{"formula": "Ta4W3Ru", "sg": "Pmmm", "xc": "r²SCAN", "lattice parameter a [Å]": 3.204, "lattice parameter b [Å]": 4.547, "lattice parameter c [Å]": 9.074}
{"formula": "BaUSi2O8", "sg": "Cmcm", "case": "In(Si), 1 in 4", "xc": "r²SCAN", "calculated widest band gap in the vicinity of the Fermi level [eV]": 1.929, "calculated energy gap between occupied and unoccupied states [eV]": 0.141}
{"formula": "In3Au2P5", "sg": "C2/m", "xc": "TM", "calculated bandgap [eV]": 0.00}
{"formula": "In2AlBSb4", "sg": "Pmm2", "xc": "HSE", "calculated widest band gap in the vicinity of the Fermi level [eV]": 0.343, "calculated energy gap between occupied and unoccupied states [eV]": 0.343}
{"formula": "Cd2OS", "sg": "Pnma", "case": "Cu substituting for Cd (4-fold site), 1 in 16", "xc": "HSE", "calculated widest band gap in the vicinity of the Fermi level [eV]": 1.075, "calculated energy gap between occupied and unoccupied states [eV]": 1.075, "total spin moment per cell [μB]": 1, "largest atomic spin magnetic moment [μB]": 0.711}
{"formula": "stannous oxide", "sg": "Pca2_1", "xc": "r²SCAN+rVV10", "mean atomic volume [Å^3/atom]": 19.0, "observed": "SnO (P4/nmm): volume = 17.46 Å³/atom (diffraction)"}
{"formula": "Nb5VW4", "sg": "P4/mmm", "case": "(101) surface, 9.4 Å film", "xc": "GGA-PBEsol", "mean density of states in a window of roughly ±0.2 eV centred on EF [states/eV per atom]": 1.031}
{"formula": "Ti2NiAs", "sg": "P2_1/m", "case": "(010) surface, 5.4 Å film", "xc": "SG4", "vacuum work function [eV]": 3.69}
{"formula": "antifluorite magnesium methanide", "case": "Pd(Mg), 3.85% Pd", "xc": "PBEsol+SOC", "remark": "doubtful: the moment doesn't fit the electron count, so bands are partly filled on this k-mesh", "total spin moment per cell [μB]": 1.322, "largest atomic spin magnetic moment [μB]": 0.239, "max. abs. orbital moment on a single atom [μB]": 0.055}
{"formula": "SrThCl6", "sg": "R-3", "case": "(10-10) surface, 9.8 Å film", "xc": "GGA-PBEsol", "surface energy σ [J m⁻²]": 0.27}
{"formula": "PdAu14In", "sg": "Amm2", "case": "V(Au)^0 (site 6 of 7), 32-atom cell", "xc": "HSE", "mean density of states in a window of roughly ±0.4 eV centred on EF [states/eV per atom]": 0.224}
{"formula": "Sc6InN7", "sg": "R-3", "case": "neutral Sc vacancy, 28-atom cell, from the pure elements", "xc": "BLYP", "remark": "doubtful: it includes the strain energy of another functional's geometry", "E_form [eV]": 8.61}
{"formula": "ordered Hg0.375Zn0.625S0.75Se0.25", "sg": "P3m1", "case": "Al(Hg) (site 3 of 3), 1 in 9", "xc": "SOGGA", "remark": "doubtful: it includes the strain energy of another functional's geometry", "substitution energy [eV]": -0.88}
{"formula": "Zr3Cr8Al", "sg": "P3m1", "case": "Hf substituting for Zr (next to 12 Cr and 4 Zr), 1 in 9", "xc": "r²SCAN+SOC", "substitution energy [eV]": -0.25}
{"formula": "Cs2ZrCl4Br2", "sg": "C2/m", "case": "(110) surface, 12.7 Å film", "xc": "WC", "calculated min. direct gap [eV]": 3.282}
{"formula": "Pb3S2Se", "sg": "P21/m", "case": "(010) surface, 6.0 Å film", "xc": "WC", "electron affinity χ [eV]": 2.97}